orthorhombic Ga2BN2P [Imm2, no. 44] by PBEsol on HSE06 bands + spin-orbit coupling → electron mobility (directional average, 300 K) 459.2 cm²/(V s), direction-averaged hole drift mobility at 300 K 205.0 cm²/(V s)
SnZnS2 [R3m], -0.75% biaxial strain in the (0001) plane by PBEsol on HSE06 bands + spin-orbit coupling → electron mobility (directional average, 300 K) 16.14 cm²/(V s), electron mobility at 300 K averaged over directions in the strained plane 20.84 cm²/(V s), electron drift mobility at 300 K, perpendicular to the strain plane 6.747 cm²/(V s), direction-averaged hole drift mobility at 300 K 37.95 cm²/(V s), ⟨μh⟩ in the strained plane (300 K) 15.60 cm²/(V s), hole mobility perpendicular to the strained plane at 300 K 82.67 cm²/(V s)
trigonal MgZnO2 [P3m1, no. 156], (0001)-plane biaxial strain: +1% by PBEsol on HSE06 bands + spin-orbit coupling → electron mobility (directional average, 300 K) 172.2 cm²/(V s), electron mobility at 300 K averaged over directions in the strained plane 200.2 cm²/(V s), electron drift mobility at 300 K, perpendicular to the strain plane 116.3 cm²/(V s)
orthorhombic silicon carbide (SiC) [Pnnm, no. 58] by PBEsol on HSE06 bands + spin-orbit coupling → electron mobility (directional average, 300 K) 1904 cm²/(V s), direction-averaged hole drift mobility at 300 K 803.4 cm²/(V s); vs experimental value: SiC (4H): hole mobility = 120 cm²/(V s) (300 K, maximum); SiC (6H, P63mc): electron mobility = 380 cm²/(V s)
tetragonal GaAl2N3 [I-4m2, no. 119] by PBEsol on HSE06 bands + spin-orbit coupling → electron mobility (directional average, 300 K) 567.9 cm²/(V s), μe,ab (300 K) 520.4 cm²/(V s), c-axis electron mobility μn (300 K) 663.0 cm²/(V s), μe along the stress axis at 300 K 663.0 cm²/(V s), mean electron mobility transverse to the applied stress at 300 K 520.4 cm²/(V s), direction-averaged hole drift mobility at 300 K 49.19 cm²/(V s)
tetragonal Sc3InN4 [P4/mmm, no. 123] by PBEsol on HSE06 bands + spin-orbit coupling → electron mobility (directional average, 300 K) 373.7 cm²/(V s), μe,ab (300 K) 560.5 cm²/(V s), mean electron mobility transverse to the applied stress at 300 K 560.5 cm²/(V s)
cubic BaSrSn [F-43m, no. 216] by PBEsol on HSE06 bands + spin-orbit coupling → electron mobility (directional average, 300 K) 25.68 cm²/(V s), direction-averaged hole drift mobility at 300 K 16.47 cm²/(V s)
AlB2N3 [Cm], at 4 GPa by PBEsol on HSE06 bands + spin-orbit coupling → electron mobility (directional average, 300 K) 97.26 cm²/(V s)
rhombohedral silicon phosphide (SiP) [R3m, no. 160], P = 2 GPa by PBEsol on HSE06 bands + spin-orbit coupling → electron mobility (directional average, 300 K) 607.3 cm²/(V s), μe,ab (300 K) 702.1 cm²/(V s), c-axis electron mobility μn (300 K) 417.7 cm²/(V s), μh,ab (300 K) 243.3 cm²/(V s)
2H-molybdenum ditelluride [P63/mmc, no. 194] by PBEsol on HSE06 bands + spin-orbit coupling → electron mobility (directional average, 300 K) 160.6 cm²/(V s), μe,ab (300 K) 154.4 cm²/(V s), c-axis electron mobility μn (300 K) 172.9 cm²/(V s), μe along the stress axis at 300 K 154.4 cm²/(V s), mean electron mobility transverse to the applied stress at 300 K 163.7 cm²/(V s), direction-averaged hole drift mobility at 300 K 107.2 cm²/(V s)
rhombohedral GaAlN2 [R-3m, no. 166], [0001], [1-100] shear strain component = +3% by PBEsol on HSE06 bands + spin-orbit coupling → electron mobility (directional average, 300 K) 525.1 cm²/(V s); vs experimental value: Al0.5Ga0.5N (alloy, P63mc): electron mobility = 74 cm²/(V s) (film, 4.4e+18 carriers per cm³, n-type, Si-In co-doped)
trigonal HfZrS4 [P-3m1, no. 164], (0001)-plane biaxial strain: +1.5% by PBEsol on HSE06 bands + spin-orbit coupling → electron mobility (directional average, 300 K) 14.15 cm²/(V s), electron mobility at 300 K averaged over directions in the strained plane 20.50 cm²/(V s), electron drift mobility at 300 K, perpendicular to the strain plane 1.463 cm²/(V s), direction-averaged hole drift mobility at 300 K 21.97 cm²/(V s), ⟨μh⟩ in the strained plane (300 K) 9.294 cm²/(V s), hole mobility perpendicular to the strained plane at 300 K 47.31 cm²/(V s)
K2NaAs [F-43m] by PBEsol on HSE06 bands + spin-orbit coupling → electron mobility (directional average, 300 K) 265.2 cm²/(V s)
wurtzite ZnTe [P63mc] by PBEsol on HSE06 bands + spin-orbit coupling → electron mobility (directional average, 300 K) 1184 cm²/(V s), μe,ab (300 K) 1108 cm²/(V s), c-axis electron mobility μn (300 K) 1337 cm²/(V s), direction-averaged hole drift mobility at 300 K 150.8 cm²/(V s), μh,ab (300 K) 180.4 cm²/(V s), μh,c (300 K) 91.55 cm²/(V s); vs experimental value: ZnTe (F-43m): electron mobility = 340 cm²/(V s) (298 K), electron mobility = 350 cm²/(V s), hole mobility = 0.01 m²/(V s) (300 K, p-type), hole mobility = 100 cm²/(V s) (298 K)
AlSb [F-43m], -2% biaxial strain in the (111) plane by PBEsol on HSE06 bands + spin-orbit coupling → electron mobility (directional average, 300 K) 257.2 cm²/(V s), electron mobility at 300 K averaged over directions in the strained plane 189.8 cm²/(V s), electron drift mobility at 300 K, perpendicular to the strain plane 392.0 cm²/(V s), direction-averaged hole drift mobility at 300 K 1178 cm²/(V s), ⟨μh⟩ in the strained plane (300 K) 1584 cm²/(V s), hole mobility perpendicular to the strained plane at 300 K 364.9 cm²/(V s); vs experimental value: unstrained AlSb (F-43m): electron mobility = 200 cm²/(V s) (295 K, Hall mobility); unstrained AlSb (zincblende, F-43m): hole mobility = 0.04 m²/(V s), or 400 cm²/(V s) (298 K)
ZrSSe [P3m1] by PBEsol on HSE06 bands + spin-orbit coupling → electron mobility (directional average, 300 K) 30.52 cm²/(V s), μe,ab (300 K) 37.92 cm²/(V s), c-axis electron mobility μn (300 K) 15.71 cm²/(V s), electron mobility at 300 K averaged over directions in the strained plane 37.92 cm²/(V s), electron drift mobility at 300 K, perpendicular to the strain plane 15.71 cm²/(V s), direction-averaged hole drift mobility at 300 K 70.18 cm²/(V s)